Simulation summary

We ran DFT (r2SCAN) on Er3CuSiS7 in P63, #173 and found that its volume is 20 Å³/atom.
We ran r2SCAN+rVV10 on CoSbSe in Pmn21, #31 and found that its volume is 18 Å³/atom.
When KBiSe2 in Fdd2, #43 is calculated with r2SCAN+rVV10, the volume is 32 Å³/atom. In experiments on KBiSe2 (R-3m), the volume is 30.22 Å³/atom (298 K, diffraction).
We ran hybrid DFT (HSE06) on SrCdHfSnO6 in R3, #146 and found that its volume is 13 Å³/atom.
We ran DFT (r2SCAN) on Sn2WO5 in C2/m, #12 and found that its volume is 17 Å³/atom.
We ran DFT (r2SCAN) on MgRh3B4 in P63/m, #176 and found that its volume is 10 Å³/atom.
When CaHgCl4 in P21/c, #14 is calculated with r2SCAN+rVV10, the volume is 27 Å³/atom.
When BiSbS3 in P21/m, #11 is calculated with DFT (r2SCAN), the volume is 27 Å³/atom.
We ran DFT (r2SCAN) on LiPd2H2 in I4/mmm, #139 and found that its volume is 10 Å³/atom.
When Pd5AlI2 in I4/mmm, #139 is calculated with r2SCAN+rVV10, the volume is 20 Å³/atom. Measurements on it find a volume of 20.07 Å³/atom (diffraction).
We ran DFT (PBEsol) on Hf4CN3 in I4/mmm, #139 and found that its volume is 12 Å³/atom.
We ran r2SCAN+rVV10 on ZrOSe in R-3m and found that its volume is 18 Å³/atom.
We ran rev-vdW-DF2 on α-titanium nitride bromide in Pmmn, #59 and found that its volume is 18 Å³/atom. As measured, it has a volume of 18.26 Å³/atom (diffraction).
When LaPtGe in I41md is calculated with r2SCAN+rVV10, the volume is 23 Å³/atom.
We ran r2SCAN+rVV10 on NaPb2NdS4 in Cmmm, #65 and found that its volume is 25 Å³/atom.
We ran r2SCAN+rVV10 on SrSn2Cl6 in P3, #143 and found that its volume is 25 Å³/atom.
When KHgCl in Cmcm is calculated with DFT (r2SCAN), the volume is 31 Å³/atom.
When Cs2Ta3ReO12 in R3m, #160 is calculated with DFT (r2SCAN), the volume is 16 Å³/atom.
When NaTcO3 in Pm-3m, #221 is calculated with DFT (PBEsol), the volume is 11 Å³/atom.
We ran hybrid DFT (HSE06) on RbBaInAs2 in Ima2 and found that its volume is 34 Å³/atom.
We ran DFT (r2SCAN) on CsInMo2O8 in R-3, #148 and found that its volume is 18 Å³/atom.
When ErMgIn in P-62m, #189 is calculated with DFT (r2SCAN), the volume is 25 Å³/atom.
We ran DFT (PBE) on La4BC4N in Pm, #6 and found that its volume is 17 Å³/atom.
We ran r2SCAN+rVV10 on LiY3SiSe6S in P21, #4 and found that its volume is 22 Å³/atom.
When CaHfF6 in Fm-3m is calculated with DFT (r2SCAN), the volume is 19 Å³/atom.
When Sr2In in I4/mmm, #139 (non-spin-polarized) is calculated with DFT (r2SCAN), the volume is 41 Å³/atom.
We ran DFT (r2SCAN) on YRu3Si2 in P6/mmm, #191 and found that its volume is 16 Å³/atom.
We ran r2SCAN+rVV10 on ThCSb in P4/nmm, #129 and found that its volume is 25 Å³/atom.
When Sn(SO4)I2 in P4/nmm, #129 is calculated with r2SCAN+rVV10, the volume is 26 Å³/atom.
We ran DFT (r2SCAN) on Dy2BiN in P4/nmm, #129 and found that its volume is 23 Å³/atom.
We ran DFT (PBE) on RbScBrCl2 in Cmcm, #63 and found that its volume is 30 Å³/atom.
When Sr2ZnO2Br2 in I4/mmm, #139 is calculated with r2SCAN+rVV10, the volume is 20 Å³/atom.